Computed values

KAgC₂ (P4/mmm) (-0.75% biaxial strain in the (110) plane) was studied in HISS, where its theoretical band gap equals 3.71 eV. Within r²SCAN+D3(BJ), cinnabar-type HgO (+0.8% uniaxial strain along [0001]) is found to have a cell volume per atom of 16.3 A^3/atom. Measurements on unstrained HgO (Imm2) find a volume of 16.13 Å³/atom (diffraction). Within PBEsol, ordered Cs₀.₅Na₀.₅GeF₃ (Pm) is found to have a cell volume per atom of 23.2 A^3/atom. Within AM05, In4Se5S (Pm) (remark: doubtful: it includes the strain energy of another functional's geometry) is found to have a ΔEf of -0.50 eV per atom. ordered Sc₀.₂₅In₀.₂₅Al₀.₅N (I4̄) was studied in PET-OMAD-S (machine-learned potential), where its Hill shear modulus equals 65.09 GPa, its VRH-averaged elastic modulus E equals 172.5 GPa, its elastic constant C11 equals 221.8 GPa, its elastic constant C12 equals 141.9 GPa, its elastic constant C13 equals 137.5 GPa and its elastic constant C33 equals 203.9 GPa. Within r2SCAN, LaNiPdAs₂ (I4̄m2) (remark: without LO-TO splitting) is found to have a maximum zone-center phonon frequency (no LO-TO splitting) of 224 cm⁻¹. Within PET-MAD-S 1.6 (machine-learned potential), InGaBSb₃ (Cm) is found to have a bulk modulus of 57 GPa. Within HSEsol, Ca₃AgMg₂ (P4/mmm) (on the lattice of Ca3AgIn2) is found to have an electronic density of states near the Fermi level (within about 0.2 eV) of 0.664 states/eV per atom. CaAl2B2O7 (R32) was studied in PET-MAD-S 1.6 (machine-learned potential), where its minimum optical phonon frequency ω_min at the Γ point (imaginary modes negative) equals 37.68 cm⁻¹, its direction-averaged lattice contribution to the thermal conductivity at 300 K equals 3.161 W/(m K), its lattice thermal conductivity κ⊥ (normal to c) at 300 K equals 3.271 W/(m K), its c-axis phonon thermal conductivity κph at T = 300 K equals 2.941 W/(m K) and its direction-averaged lattice contribution to the thermal conductivity at 300 K with every element isotopically pure equals 3.168 W/(m K). Within HSE06, NiCuSb₂ (P3̄m1) (remark: without LO-TO splitting) is found to have a maximum zone-center phonon frequency (no LO-TO splitting) of 223 cm⁻¹. Within BLYP, WPt (Pmma) is found to have an electronic density of states near the Fermi level (within about 0.2 eV) of 0.660 states/eV per atom and a mean carrier speed at the Fermi energy of 4.042 10⁵ m/s. Within HSE06, 211 MAX phase V₂AlC (-1% biaxial strain in the (11-20) plane) is found to have a minimum optical phonon frequency ω_min at the Γ point (imaginary modes negative) of 118.7 cm⁻¹. Within r2SCAN, RbScTe₂ (R3̄m) (+1% uniaxial strain along [1-100]) is found to have a low-frequency dielectric constant of 13.9. Within PET-OMat-S+D3(BJ) (machine-learned potential), Rb₂Ge₂SbBi (Cm) is found to have a cell volume per atom of 34.6 A^3/atom. Co3IrGeSi3 (R3) was studied in PBEsol+DMFT, where its maximum long-time d-shell magnetic moment in the paramagnetic phase equals 0.086 μB, its largest instantaneous d-shell magnetic moment equals 1.332 μB and its quasi-particle mass in units of the bare band mass equals 1.282. CaMgSi₂P₄ (I4̄) was studied in PBEsol (remark: doubtful), where its low-frequency dielectric constant equals 17.9. Cs2NaRhF6 (Fm-3m) (+4.5% biaxial strain in the (001) plane, other dimensions held) was studied in PBEsol+DMFT, where its theoretical band gap equals 2.79 eV. ZnO (R3m) was studied in AM05, where its theoretical Eg (direct) equals 0.760 eV. As measured, ZnO (P63mc) has a band gap of 3.4 eV. Ga₂Te₅ (I4/m) (-1.2% biaxial strain in the (001) plane) was studied in WC, where its ΔE vs. the undeformed cell equals 1.346 meV atom⁻¹ and its average in-plane normal stress (+ tensile, − compressive) equals -0.668 GPa. ZrTi₂Co₆Ge₃ (Immm) was studied in r²SCAN+rVV10, where its cell volume per atom equals 12.6 A^3/atom. Within PET-MAD-S 1.6 (machine-learned potential), HfTa₂Nb₃C₆ (P4/mmm) is found to have a bulk modulus of 247 GPa. Within PBEsol, Ca₂LaTaO₆ (R3̄) (at 5 GPa) is found to have a theoretical band gap of 3.80 eV. Ta₄Mo₃ (P6/mmm) was studied in r²SCAN+SOC, where its electronic density of states near the Fermi level (within about 0.2 eV) equals 0.900 states/eV per atom. Within rVV10, GeAs2Te4 (R-3m) (-1.2% biaxial strain in the (0001) plane) (remark: without LO-TO splitting) is found to have a maximum zone-center phonon frequency (no LO-TO splitting) of 184 cm⁻¹.